## Mg2YAu (Cmcm)
PET-OMAD-S (machine-learned potential) results
bulk modulus K: 60 GPa

## TaNb2VN4 (P3m1)
DFT-PBEsol results
bulk modulus K: 343 GPa

## RbAg2AuSe2 (C2/m)
vdW-DF results
remark: doubtful: it relaxed to a cell whose proportions differ from the given one's by over 8%
bulk modulus K: 19 GPa

## VW5Mo6 (Immm)
DFT-PBEsol results
bulk modulus K: 293 GPa

## YZr2Ni9 (R-3m)
SevenNet-l3i5 (machine-learned potential) results
bulk modulus K: 170 GPa

## K2PdTe2 (Immm)
DFT-PBEsol results
bulk modulus K: 24 GPa

## IrRh5Pt4 (P4/mmm)
BEEF-vdW results
bulk modulus K: 238 GPa

## Cu2Al2SeTe3 (Cm)
MACE-MPA-0 (machine-learned potential) results
bulk modulus K: 49 GPa

## Zn3Ga5 (R-3m)
BEEF-vdW results
bulk modulus K: 44 GPa

## Ba4SrMg3Si4 (Pm)
MACE-MPA-0 (machine-learned potential) results
bulk modulus K: 37 GPa

## Mn3PtNi4 (Cmmm)
DFT-PBEsol results
bulk modulus K: 190 GPa

## ZrTa2NbN4 (P4mm)
DFT-PBEsol results
bulk modulus K: 325 GPa

## SnGe4Si (Cm)
MACE-MPA-0 (machine-learned potential) results
bulk modulus K: 67 GPa

## Ta5TiFe2 (P-4m2)
MACE-MPA-0 (machine-learned potential) results
bulk modulus K: 145 GPa

## scheelite-type SrMoO4
DFT-PBEsol results
bulk modulus K: 72 GPa
experimental value: bulk modulus 73 GPa (from elastic constants compiled in Landolt-Börnstein)

## TiV2MoSi2 (Pm)
DFT (r2SCAN) results
bulk modulus K: 186 GPa

## La5Ag4Cu (P4/mmm)
PET-MAD-S 1.6 (machine-learned potential) results
bulk modulus K: 53 GPa

## TiGaAl (I4_1/amd)
DFT (LDA) results
bulk modulus K: 123 GPa

## LaY2Fe2Ni7 (C2)
MACE-MPA-0 (machine-learned potential) results
bulk modulus K: 113 GPa

## Si5GeC2Sn2 (Cm)
MACE-MPA-0 (machine-learned potential) results
bulk modulus K: 86 GPa

## SrPb3O4 (Pm-3m)
SevenNet-0 (machine-learned potential) results
bulk modulus K: 78 GPa

## TaNb3AsP3 (C2)
DFT-PBEsol results
bulk modulus K: 200 GPa

## ZrAgAl (P-6m2)
DFT-PBEsol results
bulk modulus K: 118 GPa

## Pd2ZnSi2 (C2/m)
PET-OMAD-S (machine-learned potential) results
bulk modulus K: 132 GPa